{"formula": "Li4HfCO6", "sg": "C2", "case": "at 16 GPa", "xc": "PBEsol", "V/N [Å³/atom]": 8.9}
{"formula": "MgZn2Te3", "sg": "Cm", "case": "+1% axial strain in the [100] direction", "xc": "GLLB-SC", "computed smallest direct gap [eV]": 2.101}
{"formula": "Ge3Si5", "sg": "Cm", "xc": "GW (G₀W₀@PBE)", "computed band-gap energy [eV]": 0.91}
{"formula": "InGaSb2", "sg": "P3m1", "case": "at 2 GPa", "xc": "PBE", "V/N [Å³/atom]": 31.8}
{"formula": "C14 Laves phase TiFe2", "xc": "PBEsol", "remark": "doubtful", "N(E) within ~0.4 eV of E_F [states/eV per atom]": 1.119, "spin polarization ratio near the Fermi energy [%]": -6.53, "max. atomic spin moment m_s [μ_B]": 1.723, "measured": "ordered moment 1.4 μB (for Fe, the largest, on the 6h site, at 4 K)"}
{"formula": "Be12V", "sg": "I4/mmm", "xc": "PBEsol", "magnetization M [μ_B/atom]": 0.03}
{"formula": "Cd3Hg3S5Se", "sg": "P3m1", "case": "(0001) biaxial strain, ε = -1%", "xc": "r²SCAN", "E_strained − E_unstrained [meV per atom]": 1.660, "average in-plane stress (tensile positive) [GPa]": -0.913}
{"formula": "LaLuAl2O6", "sg": "R32", "xc": "PBE", "m_e* [m_e]": 1.70}
{"formula": "Cu2ZnTiSe4", "sg": "I-42m", "xc": "SCAN", "m_e* [m_e]": 1.17}
{"formula": "B2NP", "sg": "P3m1", "xc": "PET-OMat-S (machine-learned potential)", "ΔE_f [eV/atom]": -0.28}
{"formula": "ZnO", "sg": "F-43m", "case": "(110) biaxial strain, ε = -1.5%", "xc": "PBEsol", "V/N [Å³/atom]": 11.7, "measured": "unstrained ZnO (P63mc): volume 11.90 Å³/atom (293 K, diffraction)"}
{"formula": "C15 CaPd2", "sg": "Fd-3m", "case": "at 12 GPa", "xc": "PBE", "N(E) within ~0.2 eV of E_F [states/eV per atom]": 0.552}
{"formula": "HfMoTiO6", "sg": "P3m1", "xc": "PW91", "max. atomic spin moment m_s [μ_B]": 1.374}
{"formula": "CaCl2", "sg": "Fm-3m", "case": "+3.38% shear strain between [110] and [001]", "xc": "PBEsol", "mean distance to the closest neighbouring atom [Å]": 2.834, "shortest Cl–neighbor distance in the first coordination shell [Å]": 2.834, "maximum first-shell bond length around chlorine [Å]": 2.904}
{"formula": "YAl2GaN4", "sg": "I4/mmm", "xc": "r²SCAN", "m_e* [m_e]": 0.23}
{"formula": "WMoGe2Si2", "sg": "P4mm", "xc": "PBE", "N(E) within ~0.2 eV of E_F [states/eV per atom]": 0.159}